{"formula": "Li3UO4", "sg": "I4/mmm", "case": "+2% uniaxial strain along [100]", "xc": "PET-OMat-S (machine-learned potential)", "volume per atom [Å³ per atom]": 10.8}
{"formula": "trigonal Cd₃S₂Te", "sg": "P3m1", "xc": "r2SCAN", "volume per atom [Å³ per atom]": 28.4}
{"formula": "hexagonal CsLa₂O₄Rb", "sg": "P-6m2", "case": "+3% biaxial strain in the (0001) plane", "xc": "r2SCAN", "volume per atom [Å³ per atom]": 21.3}
{"formula": "chalcopyrite cadmium germanium diphosphide", "sg": "I-42d", "case": "-3% biaxial strain in the (110) plane", "experiment": "unstrained CdGeP2 (I-42d): volume 22.15 Å³/atom (diffraction)", "xc": "PBEsol", "volume per atom [Å³ per atom]": 21.3}